Calculated properties

## cadmium hexafluorozirconate in Cmme
DFT-HSE06 results
theoretical smallest direct gap: 7.473 eV
median energy of the optical transitions: 13.13 eV

## CsAgCdSe2 in I-4m2, on the lattice of CsAgCdTe2
evGW0@r²SCAN results
theoretical smallest direct gap: 1.828 eV
median energy of the optical transitions: 6.119 eV

## chalcopyrite magnesium silicon diphosphide, under uniaxial strain of -0.5% in the [100] direction
DD-PBE0 results
theoretical smallest direct gap: 1.937 eV
median energy of the optical transitions: 5.336 eV
lab value: unstrained MgSiP2 (I-42d): band gap = 2.2 eV

## Ag1 As1 Au2 S4 in Pmn21
DFT-HSE06 results
theoretical smallest direct gap: 1.894 eV